First-principles data

PBEsol run on InGaAl2N4 (P-42m) finished: calculated direct band gap = 1.883 eV
r²SCAN run on BaPbSn₂O₆ (P4/mmm) finished: calculated direct band gap = 2.138 eV
HSE06@PBE run on moganite (SiO2) (C2/c) finished: calculated direct band gap = 7.973 eV [experiment: SiO2 (P42/mnm): optical gap 8.75 eV (single crystal, 290 K, optical absorption threshold)]
GW (G0W0 from PBEsol) run on ordered Zr₀.₂₅Ti₀.₇₅O₂ (P-4m2), -3.6% biaxial strain in the (110) plane finished: calculated direct band gap = 3.754 eV